InTeSe2 (P4_22_12, tetragonal) by r2SCAN+rVV10 => V/N 31.5 Å^3/atom
In5Ge3 (I4/mcm, tetragonal) by r2SCAN => V/N 24.4 Å^3/atom
SrYSnSb3 (R-3m, rhombohedral) by r2SCAN => V/N 32.5 Å^3/atom
PtSn3O5 (Cm, monoclinic) by r2SCAN+rVV10 => V/N 13.0 Å^3/atom
Ru4Nb13O44 (I-4, tetragonal) by r2SCAN => V/N 13.5 Å^3/atom
Mo2CoAs3 (R-3m) by r2SCAN+rVV10 => V/N 15.3 Å^3/atom
Ac2Ge3 (I-42d, tetragonal) by r2SCAN => V/N 29.2 Å^3/atom
Y4O5 (P2, monoclinic) by r2SCAN => V/N 16.8 Å^3/atom
AgCoF5 (C2/c) by r2SCAN+U+rVV10 => V/N 13.2 Å^3/atom; vs experimental value: volume = 13.41 Å³/atom (293 K, diffraction)
SiTeSe (P2_1/c, monoclinic) by r2SCAN+rVV10 => V/N 30.7 Å^3/atom
CrSn3P4 (P-3) by r2SCAN+rVV10 => V/N 21.3 Å^3/atom
NaNd2Ir3O11 (Pn-3) by r2SCAN => V/N 12.1 Å^3/atom